Calculated properties

Ag₂PbAsI in #156, +0.75% biaxial strain in the (0001) plane | MACE-MPA-0 (machine-learned potential) | softest optical mode frequency at q = 0 (negative if unstable) 21.77 cm⁻¹
ordered Sn₀.₅Ge₀.₅O₂ in #31, -3% biaxial strain in the (010) plane | WC | theoretical band gap Eg 1.15 eV
NiAuIn in #156 | SevenNet-0 (machine-learned potential) (remark: without LO-TO splitting) | ω_max(Γ) 150 cm⁻¹
ZrHg3 in Pm-3m | GGA-PBEsol | V/N 20.9 Å³ per atom; vs observed: volume = 20.79 Å³/atom (diffraction)
C2Si in P3m1 | LDA | V/N 8.7 Å³ per atom
L21 NbFe₂Al | MACE-MPA-0 (machine-learned potential) | V/N 13.0 Å³ per atom
PtNi₃Si₈ in #65 | rev-vdW-DF2 | near-Fermi-level density of states (DOS, window half-width ≈ 0.4 eV) 0.297 states/eV per atom
V₄PdAs in #124 | GGA-PBE | net magnetization 0.00 μ_B/atom
MnSnO₄ in #65 | revPBE (remark: doubtful: the gap is so narrow that the bands may be inverted) | conduction-band effective mass 0.36 mₑ
ordered W₀.₅Mo₀.₅O₃ in #63, -1.5% biaxial strain in the (001) plane | LDA | E_strained − E_unstrained 10.01 meV/atom | mean biaxial stress (tension positive) -7.910 GPa
TeSe₃ in #123, -0.8% uniaxial strain along [001] | r²SCAN+D3(BJ) | V/N 24.3 Å³ per atom
Sn₃Zr₃P₅N₃ in #174 | GGA-PBEsol | V/N 23.1 Å³ per atom